With RPBE, we obtain for an isolated sheet of Ni2PClBr2 (εyy = +3%, other strain components zero, y in-plane and ⊥ shortest lattice vector) (remark: doubtful) an energy relative to the unstrained cell of 3.129 meV/atom.
In the lab, HgTe (zincblende, F-43m) shows a density of 8.07 g/cm³. With DFT-PBE, we obtain for wurtzite HgTe a density of 7.379 g/cm³, a mean distance to the nearest neighbour of 2.882 Å, a lattice constant a of 4.701 Å, a lattice constant c of 7.718 Å and a mean distance from the Hg site to its 4 nearest neighbours of 2.884 Å.
Calculations on an isolated sheet of Sn2Se3Te (cell parameters taken from Pt2Se3Te) with vdW-DF2 (remark: doubtful) yield a work function of 5.31 eV.
Calculations on AuCuI2 (P3m1) with PBE+SOC (remark: doubtful: it includes the strain energy of another functional's geometry) yield a formation energy of -0.10 eV per atom.
With rSCAN, we obtain for Nb2VN3 (#187) (+2.4% biaxial strain parallel to (0001)) a density of states within about 0.4 eV of the Fermi level of 0.199 states/eV per atom.
Experimentally, AlN (P63mc) has a band gap of 6.2 eV (wurtzite, 298 K). Calculations on w-AlN with DFT-HSE06 yield a calculated band gap of 5.38 eV.
In experiments on ZnS (F-43m), the shear modulus is 30.9 GPa (isotropic average of measured elastic constants), the Young's modulus is 75 GPa (zincblende), the C11 is 104.6 GPa (cubic, 293 K), the C12 is 65 GPa (sphalerite, single crystal, 298 K) and the C44 is 46.1 GPa (zincblende, 300 K). Calculations on zinc-blende ZnS with PET-OMAD-S (machine-learned potential) yield a shear modulus (Hill average) of 33.32 GPa, a Young's modulus (Hill average) of 87.18 GPa, an elastic constant C11 of 102.3 GPa, an elastic constant C12 of 62.50 GPa and an elastic constant C44 of 47.03 GPa.
Calculations on MnTe (#216) (P = 3 GPa) with DFT-PBE yield a magnetic moment of 2.42 μB per atom.
With DFT-PBE, we obtain for Ga3Al2PAs4 (#160) a lowest optical phonon at the zone centre (negative if imaginary) of 46.60 cm⁻¹.
Experiment gives HCrO2 (bracewellite, Pnma) a density of 4.286 g/cm³ (calculated from X-ray cell). With DFT-r2SCAN, we obtain for HCrO2 (#87) a density of 3.562 g/cm³, a mean distance to the nearest neighbour of 1.435 Å, a lattice constant a of 10.28 Å, a lattice constant c of 2.999 Å and a shortest distance from Cr to another atom of 1.905 Å.
Calculations on Sn3GeSe8 (#10) (ε_[100] = +2%, uniaxial) with MACE-MPA-0+D3(BJ) (machine-learned potential) yield an energy relative to the unstrained cell of 2.308 meV/atom and a uniaxial stress, positive in tension of 1.494 GPa.
With GFN1-xTB (tight binding), we obtain for V2N (R-3m) a volume of 10.1 Å³ per atom.
Calculations on Zn3SSe2 (#71) with DFT-PBEsol yield a formation energy of -0.46 eV per atom.
In experiments on unstrained Gd2O3 (Ia-3), the highest zone-centre phonon is 569 cm⁻¹ (powder, Raman). With DFT-PBEsol, we obtain for hexagonal Gd2O3 (P-3m1) (-4.5% uniaxial strain along [1-100]) (remark: without LO-TO splitting) a highest zone-center phonon of 490 cm⁻¹.
With GW (G₀W₀@PBE), we obtain for KSrLaWO6 (#216) a calculated smallest direct gap of 3.800 eV.
With DFT-PBEsol, we obtain for Zr4Cr3N7 (C2/m) (-2% uniaxial strain along [100]) a magnetic moment of 0.50 μB per atom.